[r2SCAN] RbPaV₂O₇ in P4/mmm, No. 123: distance to the convex hull = 86 meV/atom, atomisation energy per atom = 6.22 eV atom⁻¹, density = 5.99 g/cm^3, energy of formation including the spin-orbit interaction = -2.920 eV atom⁻¹
[r2SCAN] LaNi₂Al in Pmma, No. 51: V_zz at the La nucleus = -2.85 ×10²¹ V/m², EFG asymmetry parameter η at the La site = 0.69, magnitude of the La quadrupole coupling constant = 14.2 MHz, highest NQR transition frequency for La = 2.89 MHz, V_zz at the Al nucleus = 1.61 ×10²¹ V/m², EFG asymmetry parameter η at the Al site = 0.46
[r2SCAN+rVV10] Cs₃ScAs₂ in Ibam, No. 72: density of states effective mass for electrons = 0.52 m₀, CB effective density of states at room temperature = 9.5e+18 cm⁻³, energy difference between the first and second conduction bands = 0.34 eV, effective mass of holes = 0.71 m₀, hole density-of-states effective mass = 1.1 m₀, valence-band effective DOS at room temperature = 2.8e+19 cm⁻³
[r2SCAN+rVV10] YBiSe in P4/nmm, No. 129: average volume per atom = 26.7 A^3/atom
[r2SCAN] NaSrAlH6 in F-43m: avg. Bader vol. (Na) = 9.3 Å³, avg. Bader vol. (Sr) = 18.1 Å³, avg. Bader vol. (Al) = 4.2 Å³, avg. Bader vol. (H) = 11.5 Å³
[r2SCAN] Ta5W3 in P4/mmm: elastic constant C11 = 358 GPa, elastic constant C12 = 174 GPa, elastic constant C13 = 185 GPa, elastic constant C33 = 346 GPa, elastic constant C44 = 55.2 GPa, elastic constant C66 = 52.0 GPa
[r2SCAN+rVV10] SrMg₂Bi₂ in I4/mmm, No. 139: m_n* parallel to the (001) plane = 0.43 m₀, effective electron mass in the c direction = 0.20 m₀
[r2SCAN] Y₂Ir₃Si in R3̄m, No. 166: density of states at the Fermi level = 0.56 per eV per atom
[r2SCAN] La8Ge5Te in I-4: elastic constant C16 = 3.8 GPa
[r2SCAN] Hf3MnNi12 in P4/mmm: magnetic moment = 0.34 μB per atom
[HSE06] Ba₂GdInSe₅ in Cmc2₁, No. 36: theoretical minimum vertical gap between the valence and conduction bands = 2.01 eV [expt.: band gap = 2.24 eV (diffuse reflectance)]
[r2SCAN+rVV10] LaYBi in P4/nmm, No. 129: theoretical energy band gap = 0.00 eV
[r2SCAN] Cu₂Si₂AsP₃ in C2, No. 5: elastic constant C46 = -18.0 GPa
[r2SCAN] SrNiPdGa₂ in I4̄m2, No. 119: reflectivity (450 nm) = 50 %, reflectivity (550 nm) = 59 %, reflectivity (633 nm) = 62 %, reflectivity (650 nm) = 61 %
[r2SCAN] Sr₅Sn₃ in I4/mcm, No. 140: density of states at the Fermi level = 0.17 per eV per atom
[r2SCAN] Sr₂Ag₄AuGa₃ in P4̄m2, No. 115: Ag 4d orbital occupancy per atom = 9.8, Ag 4d-band center vs. E_F (occupied states) = -5.22 eV, Au 5d orbital occupancy per atom = 9.8, Au 5d-band center vs. E_F (occupied states) = -4.40 eV, Ga 4s orbital occupancy per atom = 1.5, Ga 4s-band center vs. E_F (occupied states) = -6.22 eV